PBEsol gives AlB2-type zirconium diboride [P6/mmm] a V/N of 10.1 Å^3/atom. Measurements on it find a volume of 10.18 Å³/atom (diffraction). PBEsol predicts that rhodium has a V/N of 13.5 Å^3/atom. When it is measured, the volume is 13.75 Å³/atom (diffraction). PBEsol gives fluorite-type nickel disilicide (at 2 GPa) a V/N of 12.9 Å^3/atom. Measurements on NiSi2 (Fm-3m) at ambient pressure find a volume of 13.17 Å³/atom (diffraction). PBEsol predicts that LaCuSi [P6<sub>3</sub>/mmc] has a V/N of 20.7 Å^3/atom. As measured, it has a volume of 21.41 Å³/atom (diffraction). PET-OMAD-S (machine-learned potential) predicts that K<sub>2</sub>PdC<sub>2</sub> [P-3m1] ([0001] axis strained uniaxially by +0.5%) has a V/N of 23.5 Å^3/atom. PBEsol gives CsCl-type CaHg [Pm-3m] a V/N of 25.7 Å^3/atom. PBEsol predicts that TiCrC<sub>2</sub> [R-3m] has a V/N of 8.9 Å^3/atom. PBEsol predicts that Be<sub>2</sub>SeS [P-4m2] has a V/N of 15.5 Å^3/atom. r2SCAN gives HfTi3N4 [P-6m2] a V/N of 10.0 Å^3/atom. PBEsol predicts that YAlN2 [P3m1] (-1.5% biaxial strain in the (0001) plane) has a V/N of 13.9 Å^3/atom. PBEsol predicts that Nowotny–Juza lithium zinc phosphide (at 12 GPa) has a V/N of 13.4 Å^3/atom. As measured, LiZnP (F-43m) at ambient pressure has a volume of 16.08 Å³/atom (diffraction). PBEsol predicts that LiPt<sub>7</sub> [Fm-3m] has a V/N of 14.6 Å^3/atom. Experiment gives it a volume of 14.41 Å³/atom (diffraction). PBEsol gives GaAlN<sub>2</sub> [P3m1] (under biaxial strain of +2% in the (0001) plane) a V/N of 11.2 Å^3/atom. PBE+D3(BJ) predicts that rocksalt barium telluride [Fm-3m] has a V/N of 42.2 Å^3/atom. In experiments on it, the volume is 42.62 Å³/atom (diffraction). r2SCAN gives L21 NbRu<sub>2</sub>Al (at 6 GPa) a V/N of 14.4 Å^3/atom. In the lab, NbRu2Al (Fm-3m) at ambient pressure shows a volume of 14.43 Å³/atom (diffraction). PBEsol predicts that InGa<sub>2</sub>AlP<sub>4</sub> [I-42m] has a V/N of 21.4 Å^3/atom. rigid-ion Morse (force field) gives MgZnO<sub>2</sub> [P-6m2] a V/N of 11.0 Å^3/atom. vdW-DF-cx predicts that Hf2TiN3 [P-3m1] has a V/N of 10.8 Å^3/atom. PBEsol predicts that NiTi<sub>2</sub> [P-3m1] has a V/N of 14.4 Å^3/atom. When NiTi2 (Fd-3m) is measured, the volume is 14.94 Å³/atom (diffraction). PBEsol gives MoP [I41md] a V/N of 14.2 Å^3/atom. As measured, MoP (P-6m2) has a volume of 14.35 Å³/atom (diffraction). revPBE predicts that rock-salt BaS [Fm-3m] has a V/N of 34.3 Å^3/atom. In experiments on BaS (Fm-3m), the volume is 32.58 Å³/atom (diffraction). r2SCAN predicts that RuRh [R-3m] has a V/N of 13.6 Å^3/atom. PBE gives Nb<sub>2</sub>CSi [P-6m2] a V/N of 14.1 Å^3/atom. PET-OMAD-S (machine-learned potential) predicts that defect chalcopyrite CdGa2S4 [I-4] (at 1.5 GPa) has a V/N of 21.4 Å^3/atom. When CdGa2S4 (I-4) at ambient pressure is measured, the volume is 22.37 Å³/atom (diffraction).